Calculated properties

## MgSn3C4N8 (R-3m)
HSE results
computed direct gap E$_{g}$,dir: 2.744 eV
hole effective mass (harmonic mean over directions): 0.535 m₀
Hill shear modulus: 25.65 GPa
Hill-averaged Young's modulus: 68.55 GPa
single-crystal elastic constant C11: 90.86 GPa
single-crystal elastic constant C12: 39.96 GPa

## monoclinic GeSe$_{3}$ (P2$_{1}$/m), ε$_{biax}$ = +0.8% in the (001) plane
vdW-DF-C09 results
remark: doubtful: the gap is so narrow that the bands may be crossed or inverted
computed direct gap E$_{g}$,dir: 0.235 eV

## triclinic C$_{14}$H$_{14}$N$_{4}$O$_{4}$ (P$\bar{1}$)
LDA results
computed direct gap E$_{g}$,dir: 1.503 eV

## InAl5P3Sb3 (P3m1), +1.6% biaxial strain in the (0001) plane
HSE results
computed direct gap E$_{g}$,dir: 0.270 eV

## monoclinic KS$_{3}$ (C2)
mBEEF results
computed direct gap E$_{g}$,dir: 2.258 eV

## PdSBr (C2/m), +3% biaxial strain in the (001) plane
LDA results
computed direct gap E$_{g}$,dir: 0.842 eV

## GaAl2N3 (Imm2)
MS2 results
computed direct gap E$_{g}$,dir: 3.550 eV
observed: GaAl2N3 (alloy, P63mc): band gap 4.87 eV (film, optical transmittance and reflectance)

## triclinic Ge$_{2}$BiSbTe$_{5}$ (P1)
HSE results
computed direct gap E$_{g}$,dir: 0.468 eV